{"formula": "Zr3V", "sg": "Fm-3m", "xc": "MACE-MPA-0 (machine-learned potential)", "volume [Å³/atom]": 20.8}
{"formula": "α-cristobalite SiO2", "sg": "P41212", "xc": "MACE-MPA-0 (machine-learned potential)", "volume [Å³/atom]": 15.5, "observed": "volume 14.27 Å³/atom (diffraction)"}
{"formula": "C16 Zr2Ni", "sg": "I4/mcm", "xc": "PET-OMAD-S (machine-learned potential)", "volume [Å³/atom]": 17.7, "observed": "volume 18.32 Å³/atom (diffraction)"}
{"formula": "Pb3SSeTe", "sg": "Imm2", "xc": "PET-OMat-S (machine-learned potential)", "volume [Å³/atom]": 30.9}